Compound  Space group  System  expt.  Functional  Remark  Result
BiTlF6  Fm-3m, no. 225  +2.4% axial strain in the [001] direction  -  DFT-r2SCAN  -  hole conductivity effective mass (directional harmonic mean) 0.746 m_e; total energy per atom referenced to zero strain 5.849 meV atom⁻¹; applied uniaxial stress (σ > 0 for tension) 3.899 GPa
CrCu3Te4  P-43m, no. 215  -  -  DFT-PBEsol  -  volume per atom 24.5 Å³ per atom
CaRh2Sn7  I4/mmm, no. 139  -  -  MS-B86bl  -  DOS near E_F (about ±0.2 eV) 0.422 states/eV per atom
UAsTe  P4/nmm, no. 129  (001)-plane biaxial strain: +1.5%  unstrained UAsTe (I4/mmm): ordered moment 1.59 μB (for U, at liquid helium temperature, by neutron diffraction)  MS0  -  DOS near E_F (about ±0.2 eV) 1.069 states/eV per atom; spin polarisation in the vicinity of the Fermi level 83.46 %; maximum local spin moment 2.374 μ_B; total energy per atom referenced to zero strain 3.969 meV atom⁻¹; average in-plane stress (tensile positive) 1.620 GPa
Ga6As3P2Sb  Cm, no. 8  +3% strain along the [001] axis, no transverse cell relaxation  -  DFT-r2SCAN  -  strong-absorption edge at α = 10 × 10⁴ cm⁻¹ 1.496 eV; reflectance R at λ = 589 nm 40.61 %; refractive index at 589 nm 3.988; optical extinction coefficient at a wavelength of 589 nm 1.407; refractive index at 193 nm 1.166; optical extinction coefficient at a wavelength of 193 nm 2.501
CrRu2Pt6  C2/m, no. 12  -  -  MACE-MPA-0 (machine-learned potential)  not the ground state  volume per atom 14.9 Å³ per atom
CsSbTe2  R3m, no. 160  -  -  DFT-r2SCAN  -  volume per atom 39.9 Å³ per atom
Ar  R-3m, no. 166  -  Ar (solid, Fm-3m): density 1.65 g/cm³ (solid)  HSE06+D3  -  density ρ 1.567 g/cm³
cementite-type Cr3C  -  -  -  DFT-HSE06  -  enthalpy of formation 0.71 eV per atom
Pt3TaTeSe7  Pm, no. 6  -  -  r2SCAN+D3(BJ)  -  DOS near E_F (about ±0.4 eV) 0.353 states/eV per atom
Sc2AlSe  R3m, no. 160  -  -  DFT-PBEsol  -  DOS near E_F (about ±0.2 eV) 0.652 states/eV per atom; avg. Fermi velocity v_F 3.171 10⁵ m/s
CBrN  P4/nmm, no. 129  -  -  PET-OMAD-S+D3(BJ) (machine-learned potential)  -  lowest zone-centre optic mode frequency (negative when imaginary) 59.46 cm-1
ZnPbSn4N2  P-6m2, no. 187  -  -  DFT-r2SCAN  -  computed VBM–CBM gap 0.00 eV
La2Ni2SnSiN2  P4mm, no. 99  -  -  DFT-r2SCAN  -  volume per atom 16.7 Å³ per atom
Co2B  I4/mcm, no. 140  +1% strain along the [110] axis, no transverse cell relaxation  unstrained Co2B (tetragonal I4/mcm): ordered moment 0.76 μB (for Co, magnetization)  DFT-HSE06  doubtful: the cells may differ in a second way, such as a distortion that only some of them made, so their differences needn't come from the stated change  DOS near E_F (about ±0.2 eV) 0.168 states/eV per atom; spin polarisation in the vicinity of the Fermi level 3.82 %; maximum local spin moment 1.698 μ_B; total energy per atom referenced to zero strain 0.636 meV atom⁻¹; applied uniaxial stress (σ > 0 for tension) 4.400 GPa
cubic AlP  -  -  zone-centre TO phonon 54.6 meV (300 K)  DFT-PBEsol  without LO-TO splitting  highest optical phonon frequency at Γ 434 cm-1
CeRu2As2  I4/mmm, no. 139  (001)-plane biaxial strain: +2%  -  DFT-PBEsol  doubtful  DOS near E_F (about ±0.2 eV) 2.021 states/eV per atom
NaCdI3  R-3, no. 148  (0001)-plane biaxial strain: +2%  -  DFT-PBEsol  -  hole conductivity effective mass (directional harmonic mean) 1.330 m_e; total energy per atom referenced to zero strain 2.478 meV atom⁻¹; average in-plane stress (tensile positive) 0.613 GPa
MnB2  P6/mmm, no. 191  -  band gap 0 eV (a metal, no gap)  optB88-vdW  -  computed VBM–CBM gap 0.00 eV
Ba3Li3CdAu4  Cm, no. 8  -  -  PET-MAD-S 1.6 (machine-learned potential)  -  shear modulus (VRH average) 13.66 GPa; Young's modulus E in the Hill approximation 36.40 GPa; isotropic Poisson ratio (VRH) 0.333; aggregate compressional wave velocity V_P 2.648 km s⁻¹; S-wave velocity of the polycrystalline material 1.325 km s⁻¹; Debye temperature (elastic) 149.6 K
USn  R-3m, no. 166  -  -  PBEsol+SOC  -  net magnetic moment μ 0.89 μB per atom
Ge3SbO4F3  R3  -  -  DFT-HSE06  -  computed minimum direct band gap 4.325 eV
Ta2MoOs  Fm-3m  +1.5% biaxial strain in the (111) plane  -  DFT-PBEsol  -  volume per atom 16.2 Å³ per atom
TiNi2Al  P4/mmm, no. 123  -  -  DFT-r2SCAN  without LO-TO splitting  highest optical phonon frequency at Γ 362 cm-1